revPBE gives CuNi (space group Cmmm, no. 65) (remark: doubtful) a density of states within about 0.2 eV of the Fermi level of 0.861 states/eV per atom.
DFT (LDA) predicts that hcp hafnium (space group P63/mmc, no. 194) (under an applied pressure of 4.5 GPa) has a density of states within about 0.2 eV of the Fermi level of 0.808 states/eV per atom, a mean Fermi velocity of 3.392 10⁵ m/s, a Drude plasma energy (mean over directions) of 4.342 eV, a Drude plasma energy (in the basal plane) of 4.233 eV, a Drude plasma energy (along c) of 4.552 eV and a resistivity times mean free path, ρλ (mean over directions) of 13.21 10⁻¹⁶ Ω m².
vdW-DF2 gives OsPTi (space group P-62m, no. 189) (remark: doubtful: the average over energy may be far from the value at the Fermi level itself, and can even change the other way) a density of states within about 0.2 eV of the Fermi level of 0.764 states/eV per atom.
DFT (PBEsol) gives BiFeO6Sr2 (space group P4/mmm, no. 123) a density of states within about 0.2 eV of the Fermi level of 0.208 states/eV per atom, a spin polarisation near the Fermi level of -20.13 % and a largest spin moment on one atom of 3.019 μB.
DFT (PBEsol) gives AsCo2Cu2Sb (space group P4mm, no. 99) (-0.75% [110] uniaxial strain) a density of states within about 0.2 eV of the Fermi level of 0.810 states/eV per atom and a largest spin moment on one atom of 0.005 μB.
optB88-vdW predicts that C3Si3Sn2Zr2 (space group P3m1, no. 156) (under an applied pressure of 6 GPa) has a density of states within about 0.2 eV of the Fermi level of 0.523 states/eV per atom.
DFT (LDA) predicts that CdMgNiY2 (space group Cmmm, no. 65) has a density of states within about 0.2 eV of the Fermi level of 0.833 states/eV per atom.
DFT (PBEsol) predicts that BiFeO3 (space group R3c) (-1% biaxial strain in the (0001) plane) (remark: not the ground state) has a density of states within about 0.2 eV of the Fermi level of 0.596 states/eV per atom, a spin polarisation near the Fermi level of -64.26 %, a largest spin moment on one atom of 2.740 μB, an energy relative to the unstrained cell of 2.113 meV/atom and a mean in-plane stress, positive in tension of -2.725 GPa. Experimentally, BiFeO3 (R3c) has an ordered moment of 3.9 μB (for Fe, give or take 0.2, including the spin that spreads onto neighbouring oxygen, at 5 K, by inelastic neutron scattering, on a single crystal).
DFT (PBE) predicts that AlNi6Ti (space group P4/mmm, no. 123) has a density of states within about 0.2 eV of the Fermi level of 0.652 states/eV per atom.
DFT (PBEsol) predicts that Fe4Ni3Pt (space group C2/m, no. 12) has a density of states within about 0.2 eV of the Fermi level of 0.617 states/eV per atom, a spin polarisation near the Fermi level of -39.69 % and a largest spin moment on one atom of 2.623 μB.
DFT (PBE) gives IrPt2 (space group Immm) (+3% biaxial strain in the (001) plane) (remark: doubtful: the average over energy may be far from the value at the Fermi level itself, and can even change the other way) a density of states within about 0.2 eV of the Fermi level of 1.767 states/eV per atom.
PBE+D3 predicts that AgCuLa2Si2 (space group P-6m2, no. 187) has a density of states within about 0.2 eV of the Fermi level of 0.631 states/eV per atom.
LDA (VWN) gives Ag3Cu3Sn2 (space group Pm) (-3% biaxial strain in the (001) plane) a density of states within about 0.2 eV of the Fermi level of 0.255 states/eV per atom.
revTPSS predicts that rutile vanadium dioxide has a density of states within about 0.2 eV of the Fermi level of 0.445 states/eV per atom, a spin polarisation near the Fermi level of 99.17 % and a largest spin moment on one atom of 1.037 μB.
rSCAN predicts that Ag3Ni3Sn2 (space group Pmm2, no. 25) has a density of states within about 0.2 eV of the Fermi level of 0.527 states/eV per atom.
DFT (PBE) gives C2CrTa (space group P4/mmm, no. 123) (lattice fixed to that of VTaC2) a density of states within about 0.2 eV of the Fermi level of 0.518 states/eV per atom, a mean Fermi velocity of 3.369 10⁵ m/s, a spin polarisation near the Fermi level of 44.94 %, a shear modulus (Hill average) of 183.9 GPa, a Young's modulus (Hill average) of 450.8 GPa and an elastic constant C11 of 545.4 GPa.